According to HSE06, monoclinic Sn$_2$Mg$_2$AsP$_3$ (space group C2, No. 5) has a calculated band gap of 1.87 eV.

According to HSE06, AuInO2 (space group P63/mmc) has a calculated band gap of 1.06 eV.

According to HSE06, orthorhombic LaPS$_3$ (space group Pna2$_1$, No. 33) has a calculated band gap of 1.73 eV.

According to r2SCAN, L12 Ni3Sn (space group Pm-3m) has a calculated band gap of 0.00 eV. When Ni3Sn (P63/mmc) is measured, the band gap is 0 eV (a metal, no gap).

According to DD-r2SCANH with spin-orbit coupling, monoclinic Sr$_3$Ge$_4$P$_6$ (space group P2$_1$/m, No. 11) has a calculated band gap of 1.20 eV.

According to HSE06, rhombohedral Bi$_6$PbTe$_{10}$ (space group R-3m, No. 166) has a calculated band gap of 0.85 eV.

At the HSE06 level, alpha-tellurium(IV) oxide (space group P4$_1$2$_1$2, No. 92) shows a calculated band gap of 4.18 eV. Experiment gives TeO2 (P41212) an optical gap of 3.69 eV (from a Tauc plot for an indirect gap, at room temperature, by diffuse reflectance, on a powder).

At the r2SCANh level, rhombohedral AlSc$_3$O$_6$ (space group R-3, No. 148) shows a calculated band gap of 5.96 eV.

At the r2SCAN+D4 level, monoclinic C$_{14}$H$_{12}$O$_3$N$_4$ (space group P2$_1$, No. 4) shows a calculated band gap of 1.80 eV.

According to r2SCAN, SrZrTeO6 (space group P312) has a calculated band gap of 3.45 eV.

According to HSE06, cubic MnCd$_6$O$_8$ (space group Fm-3m, No. 225) has a calculated band gap of 1.70 eV.

At the GW (G₀W₀@r2SCAN) level, rhombohedral CdCa$_4$S$_5$ (space group R3m, No. 160) shows a calculated band gap of 3.50 eV.

According to HSE06, tetragonal Zn$_3$P$_2$S$_8$ (space group P-4n2, No. 118) has a calculated band gap of 3.56 eV. Experimentally, it has a band gap of 3.12 eV (optical).

According to r2SCAN, Li6Rh2In (space group R-3m) has a calculated band gap of 0.00 eV.

At the GW (G₀W₀@HSE06) level, orthorhombic InBiBa$_4$O$_8$ (space group Cmmm, No. 65) shows a calculated band gap of 3.29 eV.

At the HSE06 level, LiZnP (space group F-43m) shows a calculated band gap of 1.88 eV. Experimentally, it has a band gap of 2.04 eV (optical measurement at room temperature).

At the HSE06 level, monoclinic zirconium chloride (space group P2/c, No. 13) shows a calculated band gap of 4.76 eV.

According to r2SCAN, tetragonal Al$_8$Fe$_4$Lu (space group I4/mmm, No. 139) has a calculated band gap of 0.00 eV.

According to HSE06, chalcopyrite SnMgP$_2$ has a calculated band gap of 2.10 eV.

According to HSE06, cubic ordered GaSb$_{0.25}$As$_{0.75}$ (space group P-43m, No. 215) has a calculated band gap of 0.83 eV. In experiments on GaSb0.25As0.75 (alloy, F-43m), the band gap is 1.08 eV (film, 300 K, photoemission).

According to HSE06, Ca6Si6O17(OH)2 (space group P-1) has a calculated band gap of 6.25 eV.

According to r2SCAN, fluorite-type Ga$_2$Au has a calculated band gap of 0.00 eV. Experimentally, it has a band gap of 0 eV (CaF2 type, a metal, no gap).

At the HSE06 level, orthorhombic barium digermanate (space group Cmce, No. 64) shows a calculated band gap of 3.91 eV.

At the HSE06 level, tetragonal Al$_2$Ag$_9$K (space group I4$_1$/amd, No. 141) shows a calculated band gap of 0.00 eV.